Computed values

[r²SCAN] SrLiSb (P-6m2) (remark: without LO-TO splitting): highest phonon wavenumber at q = 0 (without LO–TO splitting) = 382 cm-1
[PET-OMat-S (machine-learned potential)] Hf5Co (P4/mmm) (remark: without LO-TO splitting): highest phonon wavenumber at q = 0 (without LO–TO splitting) = 155 cm-1
[r²SCAN] Rh2O3(II)-type In2O3, (001)-plane biaxial strain: +3% (remark: without LO-TO splitting): highest phonon wavenumber at q = 0 (without LO–TO splitting) = 617 cm-1 [lab value: unstrained In2O3 (cubic bixbyite, Ia-3): highest zone-centre phonon 636.2 cm⁻¹ (single crystal, 10 K, Raman spectroscopy)]
[r²SCAN] TiCu3 (I4/mmm), on the lattice of TiAl3 (remark: without LO-TO splitting): highest phonon wavenumber at q = 0 (without LO–TO splitting) = 189 cm-1